Within DFT-r2SCAN, Sn₂Ag in Fm3̄m is found to have a cell volume per atom of 25.3 Å^3/atom.

Within DFT-PBEsol, a 2D slab of CuTe₂Cl (in-plane strain: +1.2%, biaxial) is found to have a mean nearest-neighbor separation of 2.407 angstrom, a thickness between the outermost atoms of 2.726 angstrom, a minimum first-shell distance around Te of 2.515 angstrom and a longest center-to-vertex distance in the Te coordination polyhedron of 2.847 angstrom.

Within DFT-PBE, NiO in P63/mmc is found to have a near-Fermi-level density of states (DOS, window half-width ≈ 0.2 eV) of 1.112 states/eV per atom, an average Fermi velocity of 2.190 10⁵ m/s, a DOS spin polarization near E_F of -22.30 % and a maximum site-projected spin moment of 1.334 Bohr magnetons. As measured, NiO (Fm-3m) has an ordered moment of 1.94 μB (for Ni, at 2 K, by neutron diffraction, on a powder).

Within DFT-r2SCAN, TaTe₄ in P4/mcc is found to have a ν_H of 0.243, a polycrystalline longitudinal sound velocity of 3.025 km s⁻¹, a polycrystalline shear wave velocity of 1.762 km s⁻¹ and a θ_D from elastic constants of 186.5 K.